DFT results

We ran r²SCANh on Pb7CuTi15NbO40 (Cm) and found that its average volume per atom is 13.7 Å3/atom. We ran r2SCAN on NbV7O20 (P1) and found that its average volume per atom is 15.0 Å3/atom. When Ti3C (P-6m2) is calculated with r2SCAN, the average volume per atom is 14.3 Å3/atom. When Zr7O13(TeO3) (P1) is calculated with r2SCAN, the average volume per atom is 11.6 Å3/atom. We ran r2SCAN on ScZr3C3Br2 (P2/m) and found that its average volume per atom is 17.1 Å3/atom. When La12BiMg3Al5Se27 (P3) is calculated with r2SCAN, the average volume per atom is 26.8 Å3/atom. When Ir3InN (Pm-3m) is calculated with r2SCAN, the average volume per atom is 14.1 Å3/atom. We ran HSE06+D3 on Y2GaAlS6 (R3m) and found that its average volume per atom is 22.2 Å3/atom. We ran r2SCAN on TaRu3 (Pm-3m) and found that its average volume per atom is 14.5 Å3/atom. When Rb3GdSc2O6 (C2/m) is calculated with HSE06, the average volume per atom is 15.6 Å3/atom. We ran r²SCAN+rVV10 on In3GaN4 (Pmn2_1) and found that its average volume per atom is 14.3 Å3/atom. We ran HSE06 on Ag4Zn7Al4GeTe16 (P-4) and found that its average volume per atom is 30.5 Å3/atom. We ran r2SCAN on AuHf2(PO4)3 (R-3c) and found that its average volume per atom is 14.3 Å3/atom. We ran r2SCAN on B2 iron rhodium and found that its average volume per atom is 13.4 Å3/atom. In experiments on it, the volume is 13.41 Å³/atom (diffraction). When BeGaAl2GeN5 (Cmc2_1) is calculated with r2SCAN, the average volume per atom is 10.2 Å3/atom. When Mo24Si47 (C2) (no spin) is calculated with r2SCAN, the average volume per atom is 13.4 Å3/atom.